When WNb₂ (space group Fmmm) (fixed WMo₂ cell) is calculated with PBE, the density of electronic states g(E) within roughly 0.2 eV on either side of the Fermi level is 0.698 states/eV per atom and the mean magnitude of the group velocity on the Fermi surface is 7.007 10⁵ m/s.
We ran r²SCAN on SnGe (space group I-4m2) and found that its density of electronic states g(E) within roughly 0.2 eV on either side of the Fermi level is 0.404 states/eV per atom and its mean magnitude of the group velocity on the Fermi surface is 12.87 10⁵ m/s.
We ran PBEsol on PtNi3Si4 (space group Pm) (at 2.5 GPa) and found that its density of electronic states g(E) within roughly 0.2 eV on either side of the Fermi level is 0.292 states/eV per atom.
We ran PBEsol on CoCu₂Ni (space group Cm) and found that its density of electronic states g(E) within roughly 0.2 eV on either side of the Fermi level is 0.916 states/eV per atom, its mean magnitude of the group velocity on the Fermi surface is 2.634 10⁵ m/s, its near-E_F spin polarization is -61.39 % and its maximum local spin moment is 1.603 Bohr magnetons.
Experiment gives MnN (θ, tetragonally distorted rocksalt, I4/mmm) an ordered moment of 3.3 μB (for Mn, 298 K, neutron powder diffraction). When wurtzite MnN is calculated with WC, the density of electronic states g(E) within roughly 0.2 eV on either side of the Fermi level is 0.787 states/eV per atom, the mean magnitude of the group velocity on the Fermi surface is 2.794 10⁵ m/s, the near-E_F spin polarization is -42.20 % and the maximum local spin moment is 1.077 Bohr magnetons.
We ran PBEsol on Au2Ga2SeTe3 (space group Fmm2) (on the lattice of In2Ga2SeTe3) (remark: doubtful) and found that its density of electronic states g(E) within roughly 0.2 eV on either side of the Fermi level is 0.102 states/eV per atom.
We ran WC on CuCoS2 (space group R-3m) and found that its density of electronic states g(E) within roughly 0.2 eV on either side of the Fermi level is 0.592 states/eV per atom and its mean magnitude of the group velocity on the Fermi surface is 2.850 10⁵ m/s.
We ran PBEsol on Ti₂Sn (space group P6₃/mmc) (pressure: 10 GPa) (remark: doubtful) and found that its density of electronic states g(E) within roughly 0.2 eV on either side of the Fermi level is 0.475 states/eV per atom.
When MgY2NiCd (space group Cmmm) (on the lattice of MgY2NiCu) is calculated with PBEsol, the density of electronic states g(E) within roughly 0.2 eV on either side of the Fermi level is 0.891 states/eV per atom.
We ran r²SCAN on ordered VGe₀.₂₅Sn₀.₇₅ (space group P2/m) (remark: doubtful) and found that its density of electronic states g(E) within roughly 0.2 eV on either side of the Fermi level is 0.794 states/eV per atom, its near-E_F spin polarization is 5.72 % and its maximum local spin moment is 1.837 Bohr magnetons.
We ran r²SCAN on Hf₂WCrN₂ (space group P4mm) and found that its density of electronic states g(E) within roughly 0.2 eV on either side of the Fermi level is 0.382 states/eV per atom.
We ran LDA on CaAl2 (space group P6/mmm) (started as P-3m1) and found that its density of electronic states g(E) within roughly 0.2 eV on either side of the Fermi level is 0.442 states/eV per atom.
We ran PBE+rVV10L on VWN₂ (space group Pmm2) (under uniaxial strain of -2.4% in the [001] direction) and found that its density of electronic states g(E) within roughly 0.2 eV on either side of the Fermi level is 0.472 states/eV per atom, its mean magnitude of the group velocity on the Fermi surface is 4.017 10⁵ m/s, its elastic strain energy is 10.41 meV atom⁻¹ and its longitudinal stress in uniaxial tension (+) or compression (−) is -14.85 GPa.
Measurements on unstrained SrRuO3 (Pnma) find an ordered moment of 1.4 μB (for Ru, neutron powder diffraction). We ran PBEsol on SrRuO₃ (space group Imma) (+4.5% [010]/[100] shear strain) and found that its density of electronic states g(E) within roughly 0.2 eV on either side of the Fermi level is 0.487 states/eV per atom, its near-E_F spin polarization is -20.76 %, its maximum local spin moment is 0.973 Bohr magnetons, its elastic strain energy is 1.466 meV atom⁻¹ and its shear stress σ_s is 1.523 GPa.
When rocksalt NbC is calculated with PBEsol, the density of electronic states g(E) within roughly 0.2 eV on either side of the Fermi level is 0.361 states/eV per atom and the mean magnitude of the group velocity on the Fermi surface is 8.181 10⁵ m/s.
Measurements on Sr3Fe2O5 (Immm) find an ordered moment of 2.76 μB (for Fe, 1.4 K, neutron powder diffraction). When Sr₃Fe₂O₅ (space group Immm) is calculated with optB86b-vdW, the density of electronic states g(E) within roughly 0.2 eV on either side of the Fermi level is 0.503 states/eV per atom, the near-E_F spin polarization is -69.84 % and the maximum local spin moment is 2.283 Bohr magnetons.